DFT (PBEsol) run on monoclinic KH2N (space group P21/m, monoclinic) (remark: without LO-TO splitting) finished: maximum zone-center phonon frequency (no LO-TO splitting) = 3343 cm-1 [experiment: highest zone-centre phonon = 3253 cm⁻¹ (powder, 295 K, ATR FT-IR)]
AM05 run on cubic TaNiSi (space group F-43m, cubic), at 15 GPa finished: mean atomic volume = 13.8 Å3/atom
DFT (PBEsol) run on SnGe2Si5 (space group Pmm2) finished: minimum optical phonon frequency ω_min at the Γ point (imaginary modes negative) = 66.82 cm-1
HSE06+D3(BJ) run on monoclinic PtCl2Br2 (space group P2/m, monoclinic) (remark: doubtful) finished: minimum optical phonon frequency ω_min at the Γ point (imaginary modes negative) = 54.24 cm-1
optB86b-vdW run on BSi2As (space group I-42d), +1.5% biaxial strain in the (001) plane finished: E_strained − E_unstrained = 4.723 meV per atom, direction-averaged in-plane stress σip (positive for tension) = 3.027 GPa
GAM run on CrBr2Cl (space group P1) finished: magnetization M = 0.75 μB per atom
DFT (PBEsol) run on tetragonal AgAlSe2 (space group P-4m2, tetragonal) finished: mean atomic volume = 24.1 Å3/atom [experiment: AgAlSe2 (I-42d): volume = 23.83 Å³/atom (diffraction)]
HISS run on orthorhombic NiSi (space group Imma, orthorhombic), on the lattice of NiAl finished: average DOS within approximately ±0.2 eV of the Fermi level = 0.331 states/eV per atom, mean Fermi speed = 5.780 10⁵ m/s
DFT (PBEsol) run on tetragonal Cd2PbZnSe4 (space group I-42m, tetragonal) finished: hole effective mass (harmonic mean over directions) = 0.588 m0, arithmetic mean of the Voigt and Reuss shear moduli = 7.46 GPa, aggregate Young's modulus Y (VRH) = 21.29 GPa, C11 = 63.65 GPa, C12 = 46.06 GPa, C13 = 43.35 GPa
rSCAN run on TiRuPdGa (space group I-4m2) finished: average DOS within approximately ±0.2 eV of the Fermi level = 0.300 states/eV per atom, mean Fermi speed = 5.810 10⁵ m/s
DFT (PBEsol) run on tetragonal LaZrBi (space group P4/nmm, tetragonal) finished: minimum optical phonon frequency ω_min at the Γ point (imaginary modes negative) = 60.27 cm-1
hybrid DFT (HSE06) run on rhombohedral Zr3N2 (space group R-3m, rhombohedral), at 4.5 GPa finished: computed bandgap = 0.00 eV
DFT (r2SCAN) run on rhombohedral TiIr3 (space group R-3m, rhombohedral) finished: average DOS within approximately ±0.4 eV of the Fermi level = 0.692 states/eV per atom, arithmetic mean of the Voigt and Reuss shear moduli = 181.5 GPa, aggregate Young's modulus Y (VRH) = 458.3 GPa, C11 = 610.0 GPa, C12 = 201.6 GPa, C13 = 154.2 GPa
SOGGA run on cubic HgAl2 (space group Fm-3m, cubic) finished: minimum optical phonon frequency ω_min at the Γ point (imaginary modes negative) = 207.4 cm-1
rVV10 run on monoclinic LaIn2SbTe6 (space group Pm, monoclinic) finished: arithmetic mean of the Voigt and Reuss shear moduli = 10.00 GPa, aggregate Young's modulus Y (VRH) = 26.93 GPa, Hill-averaged Poisson ratio = 0.346, hole effective mass (harmonic mean over directions) = 0.438 m0
DFT (r2SCAN) run on monoclinic TaPd5 (space group C2/m, monoclinic) finished: average DOS within approximately ±0.2 eV of the Fermi level = 0.452 states/eV per atom
EV93 run on monoclinic Cs4AuCuAs2 (space group C2/m, monoclinic), +1.5% uniaxial strain along [100], other dimensions held finished: computed bandgap = 1.18 eV
AM05 run on tetragonal SrLaRu2Ge2 (space group P4mm, tetragonal) finished: mean atomic volume = 22.1 Å3/atom
DFT (PBEsol) run on SrGeSeO6 (space group P312) finished: mean atomic volume = 12.6 Å3/atom
r2SCAN+rVV10 run on orthorhombic W2TiMoS8 (space group Pmm2, orthorhombic) finished: formation enthalpy = -1.09 eV atom⁻¹
MACE-MPA-0 (machine-learned potential) run on orthorhombic Cs3AuBr2 (space group Immm, orthorhombic) finished: mean atomic volume = 49.1 Å3/atom
DFT (PBEsol) run on cubic KLi2P (space group Fm-3m, cubic) finished: ρ = 1.948 g cm⁻³, mean distance to the closest neighbouring atom = 2.854 angstrom, lattice parameter along the a axis = 6.591 angstrom, average distance from the Li site to its 8 nearest neighbors = 2.854 angstrom
r2SCAN+SOC run on tetragonal Ba2HfSe4 (space group I4/mmm, tetragonal) finished: mean atomic volume = 31.2 Å3/atom
hybrid DFT (HSE06) run on tetragonal Ti4Zn (space group I4/mmm, tetragonal), +2.4% biaxial strain in the (100) plane finished: computed bandgap = 0.00 eV